Computed values

Sr2FeWO6 in P21 by r2SCAN+U => computed band gap 1.40 eV
rhombohedral KInC2N4 in R-3m, No. 166 by hybrid DFT (HSE06) => computed band gap 3.59 eV
orthorhombic SiH2F2 in Fmm2, No. 42 by r2SCAN+D4 => computed band gap 6.89 eV
orthorhombic KI3 in Pnma, No. 62 by hybrid DFT (HSE06) => computed band gap 2.51 eV
orthorhombic GaAgPd2 in Cmcm, No. 63 by DFT (r2SCAN) => computed band gap 0.00 eV
Au2ReBr6 in I4/m by r2SCAN+rVV10 => computed band gap 0.65 eV
rhombohedral Be7Ni2Hf3 in R-3m, No. 166 by DFT (r2SCAN) => computed band gap 0.00 eV
tetragonal BiLaOSe2 in P4/nmm, No. 129 by G0W0 with spin-orbit coupling => computed band gap 0.63 eV
trigonal Bi2TeSe2 in P3m1, No. 156 by hybrid DFT (HSE06) => computed band gap 1.00 eV; vs experiment: Bi2TeSe2 (alloy, R-3m): band gap = 0.25 eV (ARPES at 10-80 K)
tetragonal GeSiC2 in I-42d, No. 122 by hybrid DFT (HSE06) => computed band gap 2.35 eV
orthorhombic TiCs2Cl4 in Cmcm, No. 63 by hybrid DFT (HSE06) => computed band gap 2.54 eV
Mg(ClO4)2 in P-3 by hybrid DFT (HSE06) => computed band gap 8.05 eV